DFT results

At the HSE level, Pb2HfSe4 (I4/mmm) (remark: doubtful) shows an electron effective mass of 0.24 m_e. According to GGA-PBEsol, CaWS4 (calcium tungsten sulfide) (I41/a) has an electron effective mass of 0.87 m_e. At the PET-MAD-S 1.6 (machine-learned potential) level, PtSnSe (platinum tin selenide) (Pca21) shows a shear modulus (Hill average) of 57.92 GPa, a Young's modulus (Hill average) of 147.2 GPa, a Poisson's ratio (Hill average) of 0.271, a longitudinal speed of sound in a polycrystal of 4.225 km/s, a transverse speed of sound in a polycrystal of 2.370 km/s and an elastic Debye temperature of 284.2 K. According to r²SCAN, Co3NiCu2In2 intermetallic (Fmmm) has a calculated band gap of 0.00 eV. According to MACE-MPA-0 (machine-learned potential), Cd2Zn2S3Se (Cmm2) (+2.4% uniaxial strain along [010]) has a volume of 24.1 Å³/atom. At the PET-OMAD-S (machine-learned potential) level, Ta6PtAg intermetallic (Pm-3) shows a longitudinal speed of sound in a polycrystal of 4.321 km/s, a transverse speed of sound in a polycrystal of 2.204 km/s and an elastic Debye temperature of 285.4 K. According to r²SCAN, Sc2ZnAl intermetallic (P4/mmm) (+1% biaxial strain in the (110) plane) has a lattice constant a of 3.343 Å, a lattice constant c of 6.857 Å, a density of 3.950 g/cm³, a mean distance to the nearest neighbour of 2.890 Å, a shortest distance from Zn to its first shell of neighbours of 2.874 Å and a longest distance from Zn to its first shell of neighbours of 2.901 Å. According to TM, MgHfIrAl (F-43m) has an electron effective mass of 1.28 m_e. At the r²SCAN+D4 level, Zn2SeTe (P3m1) shows a hole mass (harmonic mean over directions) of 0.278 m_e. Experimentally, unstrained MnNi3 (Cu3Au type, ordered, Pm-3m) has an ordered moment of 3.18 μB (for Mn, 298 K, neutron diffraction). At the TPSS level, L12 MnNi3 (-2% uniaxial strain along [110]) shows a density of states within about 0.2 eV of the Fermi level of 0.849 states/eV per atom, a mean Fermi velocity of 2.968 10⁵ m/s, a spin polarisation near the Fermi level of 4.25 % and a largest spin moment on one atom of 3.307 μB. At the GGA-PBEsol level, Rb2NbCl3F (Immm) shows a density of states within about 0.2 eV of the Fermi level of 0.614 states/eV per atom, a shear modulus (Hill average) of 14.20 GPa, a Young's modulus (Hill average) of 37.51 GPa, a Poisson's ratio (Hill average) of 0.321, a longitudinal speed of sound in a polycrystal of 3.779 km/s and a transverse speed of sound in a polycrystal of 1.941 km/s. According to HSE, CrWCl5F (P1) (remark: not the ground state; doubtful: it includes the strain energy of another functional's geometry) has an energy of mixing from CrWF6 and CrWCl6 in the R-3 structure of 45.61 meV/atom. At the GGA-PBEsol level, SrZn2GaGe (strontium zinc gallium germanide) (Imm2) shows a longitudinal speed of sound in a polycrystal of 4.313 km/s, a transverse speed of sound in a polycrystal of 2.556 km/s and an elastic Debye temperature of 312.5 K. At the GGA-PBEsol level, α′-Ga2S3 (Cc) (-0.5% uniaxial strain along [010]) shows an energy relative to the unstrained cell of 0.088 meV/atom and a uniaxial stress, positive in tension of -0.265 GPa. At the GGA-PBEsol level, Sc3As2S (Immm) (at 10 GPa) shows a lowest optical phonon at the zone centre (negative if imaginary) of 110.0 cm⁻¹. According to LDA, Ba3GeN (Pm-3m) has a density of states within about 0.2 eV of the Fermi level of 1.360 states/eV per atom. At the GGA-PBEsol level, NaRbTe (F-43m) shows an electron effective mass of 0.26 m_e. According to GGA-PBEsol, Ta2Pb intermetallic (I4/mmm) (-3.6% biaxial strain in the (110) plane, other dimensions held) has a lowest optical phonon at the zone centre (negative if imaginary) of 128.5 cm⁻¹. At the LDA level, V6RhGa intermetallic (Pm-3) shows a formation energy of -0.29 eV/atom. According to HSE06+D3(BJ), BiIn2ScTe6 (bismuth indium scandium telluride) (Cm) (remark: doubtful) has a hole mass (harmonic mean over directions) of 0.327 m_e. When Nb (Im-3m) is measured, the volume is 18.56 Å³/atom (diffraction). According to PET-MAD-S 1.6 (machine-learned potential), Nb (R-3m) has a volume of 18.2 Å³/atom. According to OFR2, YZrO2 (yttrium zirconium oxide) (P4/mmm) has a density of states within about 0.2 eV of the Fermi level of 0.436 states/eV per atom and a mean Fermi velocity of 6.296 10⁵ m/s. According to HSE, K2NiF4-type Ca2SiO4 (+1.6% uniaxial strain along [110]) has a calculated smallest direct gap of 6.953 eV. At the HSE level, BaZrSb2O8 (P-3m1) shows a calculated band gap of 4.42 eV.